DFT results

We ran DFT (r2SCAN) on Rb2Te3 [Cmc21, #36] and found that its crystal density is 4.36 g/cm3, its E_hull (compound itself excluded from the hull) is -26 meV atom⁻¹ and its energy of cohesion is 2.54 eV per atom.
When BaPd2Sn2 [P4/nmm, #129] (wavelength: 532, thickness: 10) is calculated with DFT-PBEsol, the smallest principal plasma frequency ħω_p is 3.08 eV, the reflectance (532 nm) is 58 %, the localized surface plasmon resonance quality factor −ε_1/ε_2 at 532 nm is 0.86, the L* is 82, the CIELAB a* is -1 and the color coordinate b* is 24.
We ran r2SCAN+rVV10 on Sr2Ag2Te [R-3m, #166] and found that its crystal density is 5.61 g/cm3, its E_hull (compound itself excluded from the hull) is 71 meV atom⁻¹, its energy of cohesion is 3.45 eV per atom and its Fermi-level density of states is 0.29 per eV per atom.
When LiLa2O2(PO4) [P2/c] is calculated with DFT (r2SCAN), the crystal density is 5.07 g/cm3, the E_hull (compound itself excluded from the hull) is 48 meV atom⁻¹ and the energy of cohesion is 6.19 eV per atom.
We ran r2SCAN+rVV10 on NaSi2P5 [Cm, #8] and found that its V/N is 21.6 Å3/atom.
When Ta2O5 [C2] is calculated with hybrid DFT (HSE06), the calculated E_g^dir is 4.31 eV. Experimentally, Ta2O5 (Amm2) has a band gap of 4.0 eV (powder, diffuse reflectance).
We ran r2SCAN+rVV10 on PtSnS [P213] and found that its V/N is 19.3 Å3/atom.
When LiInGa [Pmma, #51] is calculated with DFT-PBEsol, the crystal density is 5.59 g/cm3 and the Fermi-level density of states is 0.29 per eV per atom.
We ran r2SCAN+rVV10 on ZnZrTe [P4/nmm, #129] and found that its E_f is -0.51 eV per atom.
When BaAl3Ge [I4mm] (wavelength: 200, thickness: 10) is calculated with DFT (r2SCAN), the smallest principal plasma frequency ħω_p is 3.40 eV, the reflectance (200 nm) is 65 %, the localized surface plasmon resonance quality factor −ε_1/ε_2 at 200 nm is 1.53, the L* is 81, the CIELAB a* is 0.00 and the color coordinate b* is -1.
When K2SnS3 [Cmc21, #36] is calculated with DD-r2SCANH with spin-orbit coupling, the calculated energy gap is 3.32 eV.
We ran r2SCAN, from the Fermi surface on HfNbP [Pnma, #62] and found that its direction-averaged plasma frequency is 3.40 eV.
When AgBiSeS [Cmc21] is calculated with hybrid DFT (HSE06), the calculated energy gap is 1.61 eV.
We ran DFT (r2SCAN) on SrPdN [P63/mmc, #194] and found that its V/N is 16.9 Å3/atom.
We ran DFT (r2SCAN) on MoO3 [Pc, #7] and found that its V/N is 13.5 Å3/atom. Experimentally, MoO3 (Pnma) has a volume of 12.69 Å³/atom (diffraction).
When MoAl5 [R32] is calculated with DFT (r2SCAN), the E_f is -0.26 eV per atom.